Simulation summary

Within DFT (PBE), Ca2YNbO6 [Cc] (remark: doubtful) is found to have an electron band mass of 3.35 mₑ.
Within DFT (PBEsol), HfTi3O8 [Cmmm] (-0.5% biaxial strain in the (001) plane) is found to have a length of lattice vector a of 6.518 Å, a unit cell dimension b of 6.559 Å, a lattice parameter c of 6.046 Å, a density ρ of 5.783 g cm⁻³, a mean nearest-neighbor separation of 1.959 Å and a shortest bond length from Ti to its first coordination sphere of 1.938 Å.
Within DFT (PBE), La$_4$P$_2$Se$_3$ [No. 187] is found to have an E$_{form}$ of -1.5 eV/atom.
Within r2SCAN meta-GGA, CdAlS$_2$Cl [No. 10] is found to have an electron band mass of 0.28 mₑ.
MoAsBr [No. 160] (at 1 gigapascals) was studied in PET-MAD-S 1.6+D3(BJ) (machine-learned potential) (remark: without LO-TO splitting), where its ω$_{max}$(Γ) equals 319 cm⁻¹.
zinc-blende CdS [F-43m] was studied in DFT (PBE), where its mean atomic volume equals 26 Å³/atom. Experiment gives it a volume of 24.81 Å³/atom (diffraction).
Within DFT (PBEsol), B2 RuGa [No. 221] is found to have a N(E) within ~0.2 eV of E$_F$ of 0.889 states/eV per atom and an average v$_F$ of 4.839 10⁵ m/s.
Within DFT (PBE), W$_2$MoSi$_6$ [No. 12] (-1.5% (001) biaxial strain) is found to have a mean atomic volume of 13 Å³/atom.